PBEsol run on Ga3InPSb3 (Amm2), +3% isotropic strain within the (100) plane finished: theoretical band gap Eg = 0.00 eV
r²SCAN run on CoMnSi (Cm) (remark: not the ground state; doubtful) finished: average volume per atom = 10.7 Å³ per atom [experimental value: CoMnSi (Pnma): volume 12.34 Å³/atom (diffraction)]
r2SCAN+SOC run on L12 Fe3Ga (Pm-3m), -2.25% uniaxial strain along [111] finished: density of electronic states g(E) within roughly 0.2 eV on either side of the Fermi level = 0.374 states/eV per atom, max. atomic spin moment ms = 2.501 Bohr magnetons, highest atom-resolved orbital moment mL in absolute value = 0.046 Bohr magnetons [experimental value: unstrained Fe3Ga (Fm-3m): ordered moment 2.18 μB (for Fe, 298 K, site D)]
rev-vdW-DF2 run on C3FN (P21/m), P = 3 GPa finished: effective mass of electrons = 1.18 m₀